First-principles data

Task: estimate the r²SCAN+rVV10 result for RuAg2BaBr8 in P-1.
Answer: volume 29 Å³/atom

Q: What does r2SCAN meta-GGA give for Ga2Au2Ca in I4/mmm?
A: The volume is 20 Å³/atom.

Q: What does r2SCAN meta-GGA give for Cu2Ni15Y2 in R-3m?
A: The volume is 12 Å³/atom.

Task: estimate the r²SCAN+U result for CoRb2F6 in Fm-3m.
Answer: volume 17 Å³/atom
When it is measured, the volume is 16.82 Å³/atom (diffraction).

Task: estimate the r2SCAN meta-GGA result for SnPtSe in P2_13.
Answer: volume 21 Å³/atom

Task: estimate the r²SCAN+rVV10 result for RbLiPaS3 in Cmcm.
Answer: volume 26 Å³/atom

Q: What does r2SCAN meta-GGA give for Sr3Pt7Ag2 in R-3m?
A: The volume is 20 Å³/atom.

Task: estimate the r2SCAN meta-GGA result for Cu3P4S3Br3 in Pnma.
Answer: volume 24 Å³/atom

Q: What does r²SCAN+rVV10 give for NbTe5 in Cmcm?
A: The volume is 32 Å³/atom.

Q: What does r²SCAN+U give for V4KO10 in Cmcm?
A: The volume is 13 Å³/atom.
Measurements on it find a volume of 13.26 Å³/atom (diffraction).

Q: What does r2SCAN meta-GGA give for LaAu3Ga2 in C2/m?
A: The volume is 21 Å³/atom.

Q: What does r2SCAN meta-GGA give for Pd2MgLaGe2 in P-3m1?
A: The volume is 19 Å³/atom.

Task: estimate the r²SCAN+U+rVV10 result for SnMnKI5 in C2/c.
Answer: volume 43 Å³/atom

Task: estimate the r2SCAN meta-GGA result for ordered Rb0.5Na0.5ZnF3 in P4/mmm.
Answer: volume 13 Å³/atom

Task: estimate the r²SCAN+rVV10 result for K2PuBr6 in C2/m.
Answer: volume 34 Å³/atom

Q: What does r2SCAN meta-GGA give for Zr8Fe2Rh in C2/m?
A: The volume is 20 Å³/atom.

Q: What does r2SCAN meta-GGA give for GaNi12V3 in P4/mmm?
A: The volume is 11 Å³/atom.

Q: What does r²SCAN+U give for Na2CuMnO4 in P2/m?
A: The volume is 11 Å³/atom.

Q: What does r2SCAN meta-GGA give for InZn11 in I4_1/amd?
A: The volume is 16 Å³/atom.

Task: estimate the r2SCAN meta-GGA result for PaPuO4 in R-3m.
Answer: volume 14 Å³/atom

Q: What does r2SCAN meta-GGA give for PdRuScY in F-43m?
A: The volume is 19 Å³/atom.

Q: What does r2SCAN meta-GGA give for RhSi4P4 in P1?
A: The volume is 17 Å³/atom.

Task: estimate the r2SCAN meta-GGA result for Mn2Sc2Ge2C in C2/m.
Answer: volume 15 Å³/atom

Q: What does r2SCAN meta-GGA give for Sn2AuP in R-3m?
A: The volume is 22 Å³/atom.